| Formula | Symmetry | Functional | Longitudinal speed of sound in a polycrystal [km/s] | Transverse speed of sound in a polycrystal [km/s] | Elastic Debye temperature [K] | expt. |
|---|---|---|---|---|---|---|
| NaCl-type BaPo | - | r2SCAN | 2.826 | 1.621 | 149.0 | - |
| Cd4 Hg1 S4 Se2 Zn1 | Cm, #8 | PBEsol | 3.894 | 1.803 | 206.8 | - |
| Al5 As1 Ga1 P5 | P1, #1 | r2SCAN | 7.356 | 4.220 | 506.9 | - |
| RbCo3O6 | C2/m | PBEsol | 5.112 | 2.711 | 380.6 | - |
| Al2 Hf1 In2 Ti3 | I4mm, #107 | PBEsol | 5.247 | 2.942 | 374.0 | - |
| Ge1 Nb2 Si5 Ti1 | C2, #5 | PBEsol | 7.890 | 4.910 | 661.5 | - |
| Ag1 Al1 Cd1 Hg1 Te4 | I-4, #82 | PBEsol | 3.272 | 1.589 | 167.2 | - |
| In2Al3GaP6 | Cm | PET-OMAD-S (machine-learned potential) | 5.664 | 3.111 | 367.7 | - |
| Au1 Hf4 S8 | F-43m, #216 | PET-OMat-S (machine-learned potential) | 3.798 | 1.828 | 216.8 | - |
| RhAsSe | P213 | HSE06 | 5.867 | 3.462 | 440.8 | - |
| HfTiNb4Ga6 | C2/m | PBEsol | 4.993 | 2.445 | 323.6 | - |
| cubic BaF2 | Fm-3m | PET-MAD-S 1.6 (machine-learned potential) | 4.488 | 2.404 | 295.6 | longitudinal speed of sound 4.342 km/s (fluorite, 298 K, Hill average, pulse superposition), transverse speed of sound 2.28 km/s (fluorite, polycrystal), Debye temperature 282 K (from elastic constants, ultrasonic elastic constants at low temperature) |
| Ir1 Nb1 Ti1 V1 | F-43m, #216 | MACE-MPA-0 (machine-learned potential) | 5.519 | 2.353 | 319.8 | - |
| Al4 Ga4 In4 N1 P11 | Fmm2, #42 | PET-OMat-S (machine-learned potential) | 5.844 | 3.319 | 395.2 | - |
| PbSiO3 | Pm-3m | r2SCAN | 6.635 | 3.797 | 578.6 | - |
| rock-salt CdS | - | PBEsol | 4.712 | 2.510 | 309.4 | CdS (P63mc): transverse speed of sound 1.8 km/s (300 K), Debye temperature 210 K (300 K); CdS (wurtzite, P63mc): longitudinal speed of sound 4.24 km/s |
| rock-salt PbTe | Fm-3m | PBEsol | 3.126 | 1.811 | 185.7 | longitudinal speed of sound 2910 m/s (rock-salt, ultrasonic), transverse speed of sound 1610 m/s (300 K, ultrasonic pulse-echo), Debye temperature 136 K (from elastic constants, ultrasonic wave velocity) |
| sphalerite (ZnS) | - | PET-OMAD-S (machine-learned potential) | 5.342 | 2.812 | 349.5 | longitudinal speed of sound 5.36 km/s (sphalerite), transverse speed of sound 2.776 km/s (295 K, Voigt-Reuss-Hill average of measured elastic constants), Debye temperature 315 K (cubic, 300 K) |
| C1 S2 Sc4 Se1 | Cmmm, #65 | PBEsol | 7.217 | 4.336 | 561.0 | - |
| Ru2Co3 | Immm | PBEsol | 6.375 | 3.556 | 519.7 | - |
| CuAgZnBr4 | P222 | PBEsol | 2.522 | 1.191 | 133.0 | - |
| Al1 In1 O8 V2 | C2/m, #12 | GAM | 6.301 | 3.585 | 508.9 | - |
| CsCl-type PdAl | - | PET-OMAD-S (machine-learned potential) | 5.344 | 2.605 | 360.8 | - |
| Ir1 Lu1 O12 Sc5 | P1, #1 | PBEsol | 6.700 | 3.521 | 520.7 | - |